First-principles data

1. LaAc3, (111)-cut slab, ~9 Å thick: r²SCAN+SOC D(E) averaged from about 0.2 eV below to about 0.2 eV above EF 1.820 states/eV per atom
2. In2GaSb3Te9, isolated sheet: RPBE (remark: doubtful) conduction band minimum below the vacuum level 4.4 eV
3. orthorhombic BaCl2 (space group Pnma), (010) surface, 9.3 Å film: PBE+D3(BJ) (remark: doubtful: it includes the strain energy of another functional's geometry) surface formation energy 0.4 J/m^2
4. β-Si3N4 (space group P63/m), (0001) surface, 7.3 Å film: PW91 conduction band minimum below the vacuum level 3.9 eV; vs measured: Si3N4 (amorphous): electron affinity = 2 eV
5. hexagonal InS (indium(II) sulfide) (space group P63/mmc, #194), isolated sheet, thickness 1 layer: MACE-MPA-0+D3(BJ) (machine-learned potential) enthalpy of formation -0.5 eV/atom
6. trigonal WMoS2Te2 (space group P3m1, #156), Nb substituting for W, 1 in every 4 substituted: PET-MAD-S 1.6 (machine-learned potential) (remark: doubtful: it includes the strain energy of another functional's geometry) ΔE_sub -1.5 eV
7. lonsdaleite (carbon), (10-11) face, 12.5 Å film with H-terminated surfaces: PBE+D3 calculated direct gap Eg,dir 2.208 eV; vs measured: bulk C (diamond): smallest direct gap = 7.3 eV (E0' transition)
8. trigonal Be2YTaSi2 (space group P-3m1, #164), (11-20) face, 7.4 Å thick film: revPBE D(E) averaged from about 0.2 eV below to about 0.2 eV above EF 0.494 states/eV per atom
9. rock-salt SrS (space group Fm-3m), N substituting for S, 1 in 27: GGA-PBEsol net magnetic moment of the simulation cell (spin only) 1 μ_B, largest atomic spin magnetic moment 0.768 μ_B
10. monoclinic GaAlO3 (space group C2/m, #12), (001) face, 11.0 Å thick film: SCAN valence band maximum below the vacuum level 7.1 eV
11. monoclinic Ta2PdS6 (space group C2/m, #12): rev-vdW-DF2 lattice parameter along the a axis 11.84 Å, cell parameter along the b axis 3.265 Å, c-axis lattice parameter 9.971 Å, mass per unit volume 6.316 g/cc, nearest-neighbor distance averaged over all atoms 2.411 Å, lattice parameter β (conventional cell) 115.7 deg; vs measured: a = 11.787, b = 3.272, c = 9.971 Å (diffraction, on the paper's own axes)
12. AlN (aluminium nitride), (11-20) face, 7.8 Å thick film: GGA-PBE conduction band minimum below the vacuum level 3.0 eV; vs measured: AlN (wurtzite, P63mc): electron affinity = 1.9 eV (298 K)